compound	symmetry	case	experimental value	method	remark	result
HgMnCl2	#12	-	-	DFT (PBEsol)	-	net magnetic moment μ 0.00 μ_B/atom
Pd3Ti3GeSi2	#44	-	-	HLE17	doubtful	effective mass of electrons 1.10 m₀
Hf5PbSe8	C2/m	+1% biaxial strain in the (100) plane	-	r²SCAN+rVV10	-	longest Se–neighbour distance in the first coordination sphere 3.091 Å; relative change in the (100) interplanar spacing -0.758 %
Sn2Au2Co	#156	-	-	PET-OMat-S (machine-learned potential)	doubtful: it relaxed to a cell whose proportions differ from the given one's by over 8%	single-crystal elastic constant C44 30.27 GPa; Poisson's ratio from the Hill-averaged bulk and shear moduli 0.388; polycrystalline longitudinal sound velocity 2.849 km s⁻¹; transverse acoustic velocity v_T in polycrystalline form 1.218 km s⁻¹; Debye temperature from elastic wave velocities 150.1 K
GaZnRuIr	#216	-	-	PET-OMat-S (machine-learned potential)	-	bulk modulus B 203 GPa
Sm4SbSe3	#139	-1% (001) biaxial strain	-	HISS	doubtful: the cells may be in different spin or electronic states, so their differences needn't come from the stated change	largest on-site spin moment 5.844 μB
TaFe4Hg	F-43m	-	-	TPSS	-	D(E) averaged from about 0.2 eV below to about 0.2 eV above E_F 0.672 states/eV per atom; spin polarization ratio near the Fermi energy 8.29 %; largest on-site spin moment 1.958 μB
AlZnCo2Ir2Ti2	#115	-	-	r2SCAN meta-GGA	-	net magnetic moment μ 0.13 μ_B/atom
Hg2Mn2MgTe5	#8	(010)-layered antiferromagnetic order	-	HSE06 hybrid DFT	-	calculated energy band gap 1.59 eV
VMoCr2N4	#156	P3m1 atomic arrangement with 4% mixed pairs	-	HSE06 hybrid DFT	-	D(E) averaged from about 0.4 eV below to about 0.4 eV above E_F 0.344 states/eV per atom
ordered Hf0.5Ti0.5Te2	#12	-	-	BEEF-vdW	-	cell volume per atom 30.5 Å3/atom
Au5Sn	R32	-	-	DFT-LDA	-	D(E) averaged from about 0.2 eV below to about 0.2 eV above E_F 0.287 states/eV per atom
Zn2RhV5	#115	-	-	r2SCAN meta-GGA	-	formation enthalpy -0.16 eV atom⁻¹
TaLuN2O	#99	under 10 GPa	-	HSE06 hybrid DFT	-	calculated energy band gap 1.91 eV
Hg3MgSe2Te2	#35	-	-	HSE06 hybrid DFT	doubtful	Im(ñ) at 589 nm 0.443
Au2ScO4	#88	-	-	r2SCAN meta-GGA	-	cell volume per atom 11.9 Å3/atom
ScFeSi	Pnma	-	-	DFT-LDA	-	D(E) averaged from about 0.4 eV below to about 0.4 eV above E_F 1.004 states/eV per atom
V2LuLaO8	#119	-	-	DFT (PBEsol)	-	cell volume per atom 13.8 Å3/atom
IrTi5	#123	-	-	HSE06 hybrid DFT	-	D(E) averaged from about 0.2 eV below to about 0.2 eV above E_F 0.791 states/eV per atom
NiTi	P31m	at 8 GPa	-	DFT (PBEsol)	-	volume strain ε_V -4.309 %
Pb4GeSe2Te3	I4mm	-	-	DFT (PBEsol)	-	cell volume per atom 30.1 Å3/atom
Pt2AuSn4	R-3m	+2% biaxial strain in the (0001) plane	-	r2SCAN meta-GGA	-	calculated energy band gap 0.00 eV
ZrSO	#62	-	ZrSO (P213): volume 15.40 Å³/atom (diffraction)	rVV10	-	cell volume per atom 16.9 Å3/atom
ZnHg4SeTe4	#160	-	-	Stillinger-Weber (force field)	-	single-crystal elastic constant C44 13.77 GPa; Poisson's ratio from the Hill-averaged bulk and shear moduli 0.344; polycrystalline longitudinal sound velocity 2.969 km s⁻¹; transverse acoustic velocity v_T in polycrystalline form 1.447 km s⁻¹; Debye temperature from elastic wave velocities 153.4 K
ZnSn2PbSe4	#10	-	-	N12	-	calculated energy band gap 0.00 eV
AlB2-type MnB2	-	-	bulk modulus 169.9 GPa (powder, X-ray diffraction in a diamond anvil cell)	r2SCAN meta-GGA	not the ground state	bulk modulus B 142 GPa
Al4CdSbAs3Se	#6	+2.25% (100) biaxial strain	-	HSE06 hybrid DFT	-	calculated energy band gap 1.45 eV
Fe2ZrYCGe2	#8	-	-	PBEsol+DMFT	-	calculated energy band gap 0.00 eV
Ni6CrP	#123	-	-	DFT (PBEsol)	-	formation enthalpy -0.17 eV atom⁻¹
ZrTiSn2Se2	P4mm	at 1 GPa	-	r2SCAN meta-GGA	-	cell volume per atom 21.0 Å3/atom
GaS	#166	ε_[11-20] = -1.2%, uniaxial	-	DFT-LDA	doubtful	effective mass of electrons 0.46 m₀
Al3CuAg2	#123	-	-	DFT (PBEsol)	-	cell volume per atom 15.2 Å3/atom